Calculated properties

The (001) surface of Co2PtNi2 (C2/m) (12.1 Å film) was studied in r2SCAN meta-GGA (remark: doubtful: it includes the strain energy of another functional's geometry), where its surface energy equals 2.42 J/m². Within HSE06 hybrid DFT, a (1 0 0)-oriented surface of Mo$_{8}$Ti (No. 12) (d$_{slab}$ = 18.0 Å) (remark: doubtful: it includes the strain energy of another functional's geometry) is found to have a surface energy of 3.41 J/m². A neutral Al vacancy in Zr2AgAl (P4/mmm) (32-atom cell) was studied in r2SCAN meta-GGA, where its mean outward shift of the defect site's first shell of neighbours equals -0.043 Å and its largest shift of a host atom equals 0.123 Å. Within r2SCAN meta-GGA, the neutral Si vacancy in Fe$_{4}$Nb$_{5}$Si$_{4}$ (No. 87) (26-site supercell) is found to have a mean outward shift of the defect site's first shell of neighbours of -0.312 Å and a largest shift of a host atom of 0.399 Å. Within DD-r²SCANH, S substituting for O (2-fold site) in VMgO$_{3}$ (No. 63) (1-in-24 replacement) is found to have a theoretical widest gap near the Fermi level of 4.867 eV, a theoretical gap between filled and empty levels of 4.867 eV, a net spin moment of the cell of 8 μB and a largest spin moment on one atom of 0.970 μB. K2TiBr4I2 (C2/m, no. 12) was studied in MS0 (remark: doubtful), where its hole mass (harmonic mean over directions) equals 1.741 m_e. Within r2SCAN meta-GGA, Al substituting for Pt in skutterudite Pt$_{4}$BaGe$_{12}$ (1-in-8 replacement) is found to have a density of states within about 0.4 eV of the Fermi level of 0.448 states/eV per atom. Within DFT-LDA, a (1 0 0)-oriented surface of beta-NiAs$_{2}$ (d$_{slab}$ = 9.5 Å) (remark: doubtful: it includes the strain energy of another functional's geometry) is found to have a surface energy of 1.58 J/m². GaNiFe$_{2}$ inverse Heusler alloy was studied in DFT (PBEsol), where its net magnetic moment equals 1.19 μB per atom. In the lab, GaNiFe2 (F-43m) shows a saturation moment per atom of 1.222 μB (inverse Heusler, Hg2CuTi type, SQUID magnetometry). Within r2SCAN meta-GGA, C substituting for N (site 4 of 4) in Ta3W4N7 (P-6m2) (14.3% C) is found to have a density of states within about 0.4 eV of the Fermi level of 0.321 states/eV per atom. ReMoS$_{3}$Te (No. 6) was studied in HSE06 hybrid DFT, where its density of states within about 0.4 eV of the Fermi level equals 0.312 states/eV per atom. Within BLYP, ZnAuTi$_{4}$ (No. 123) (remark: doubtful: it includes the strain energy of another functional's geometry) is found to have a formation energy of -0.25 eV per atom.